DFT results

When unstrained In3Co (P42/mnm) is measured, a = 6.834, c = 7.092 Å (diffraction). We ran r2SCAN meta-GGA on In3Co (space group P4_2/mnm) (+1.5% uniaxial strain along [110]) and found that its a is 6.852 angstrom, its cell length c is 7.043 angstrom, its theoretical density is 8.103 g/cm3, its mean distance to the closest neighbouring atom is 2.601 angstrom, its smallest first-neighbour distance of cobalt is 2.582 angstrom and its maximum first-shell bond length around cobalt is 2.988 angstrom.

When Ga2InNAs2 (space group P3m1) is calculated with OFR2 (remark: doubtful: it includes the strain energy of another functional's geometry), the formation energy per atom is -0.06 eV/atom.